Calculated properties

DFT (PBEsol) predicts that a sheet of InAlSeTe (remark: doubtful) has a conduction band minimum below the vacuum level of 4.28 eV.
DFT (PBEsol) predicts that a neutral Te-on-Se antisite in a sheet of SbInSeTe2 (35-atom cell) (remark: doubtful) has an ionisation energy of 4.80 eV.
DFT (PBEsol) predicts that the (100) surface of Au3In in Pmmn (4.7 Å film) has an average nearest-neighbor distance of 2.906 angstrom, a z_max − z_min of the slab's atomic positions of 2.498 angstrom and a shortest interatomic contact of 2.869 angstrom.
DFT (LDA) predicts that a sheet of GaSbTe3 in R3m (2 layers) has a cleavage energy Ecl of 0.33 J m-2.
DFT (PBE) gives a V_O (q = 0) center (4-fold site) in M'-yttrium tantalate (24 atoms/cell) a theoretical largest energy gap near the Fermi level of 2.220 eV and a theoretical electronic gap between occupied and empty levels of 1.247 eV. In experiments on YTaO4 (P2/c), the optical gap is 5.1 eV (at an unstated temperature, from absorption and luminescence, on a powder).
DFT (PBEsol) gives a (010)-oriented Ga₃As₂Sb surface in Imm2 (d_slab = 18.6 Å) an ionisation energy of 4.54 eV.
DFT (PBEsol) predicts that a (111)-oriented fcc nickel surface (d_slab = 4.0 Å) has a DOS within ~0.2 eV of EF of 1.884 states/eV per atom, a spin polarisation in the vicinity of the Fermi level of -81.13 % and a maximum local spin moment of 0.754 Bohr magnetons.
DFT (PBEsol) predicts that a (0001)-oriented ilmenite-type calcium stannate surface (d_slab = 20.3 Å) has a conduction band minimum below the vacuum level of 1.34 eV.